With AM05, we obtain for rhombohedral AlCoO₃ in R3̄ (at 3 GPa) a theoretical smallest direct gap of 1.047 eV.

Calculations on orthorhombic Mo₂ZrHfO₈ in C222 with HSE06 yield a net magnetic moment of 0.33 μB per atom.

Calculations on Cs3Bi7Se12 in Cm with HSE06@PBE yield a theoretical smallest direct gap of 1.049 eV.

Calculations on monoclinic Sn₂CdMgO₄ in Pm with MACE-MPA-0 (machine-learned potential) yield a lowest optical phonon at the zone centre (negative if imaginary) of 51.04 cm⁻¹.

With GFN1-xTB (tight binding), we obtain for rhombohedral Ga₅As₄Sb in R3m (-3% biaxial strain in the (10-10) plane) a volume of 24.2 Å³ per atom.

Calculations on monoclinic Sn₃Ge₄Te₇ in C2/m (+1.5% biaxial strain in the (010) plane) with r2SCAN yield an energy relative to the unstrained cell of 3.837 meV/atom and a mean in-plane stress, positive in tension of 1.376 GPa.

Calculations on hexagonal Mn₂SSe in P6̄m2 (-2% uniaxial strain along [1-100]) with PBE (remark: doubtful) yield a density of states within about 0.2 eV of the Fermi level of 0.223 states/eV per atom.

With PBEsol, we obtain for PbSb2O6-type SrSb2O6 in P-31m (-2% uniaxial strain along [0001]) a volume of 14.4 Å³ per atom. When unstrained SrSb2O6 (P-31m) is measured, the volume is 14.35 Å³/atom (294 K, diffraction).

Calculations on NaCl-type scandium monosulphide with SCAN yield a volume of 17.7 Å³ per atom. As measured, it has a volume of 17.23 Å³/atom (diffraction).

Calculations on MgZnO2 in P3m1 (+3.6% biaxial strain in the (0001) plane) with PET-OMAD-S (machine-learned potential) yield an energy relative to the unstrained cell of 15.55 meV/atom and a mean in-plane stress, positive in tension of 4.696 GPa.

Calculations on rhombohedral NiMn in R3̄m with WC (remark: not the ground state; doubtful) yield a density of states within about 0.2 eV of the Fermi level of 1.647 states/eV per atom and a mean Fermi velocity of 2.796 10⁵ m/s.

With mBJ, we obtain for MgCdZnS3 in P3m1 a mean electron effective mass of 0.32 electron masses.

Calculations on monoclinic SnGe₂Se₃ in Cm with PBEsol yield a volume of 23.7 Å³ per atom.

Calculations on an ultrathin sheet of SnPbBr₄ with SCAN yield an electron affinity of 4.34 eV.

With SCAN, we obtain for tetragonal Nb₄NaO₅F in P4/mmm (remark: doubtful: it includes the strain energy of another functional's geometry) a formation energy of -2.54 eV per atom.

Calculations on M'-YTaO4 in P2/c (at 2.5 GPa) with BLYP yield a hole mass (harmonic mean over directions) of 1.971 m_e.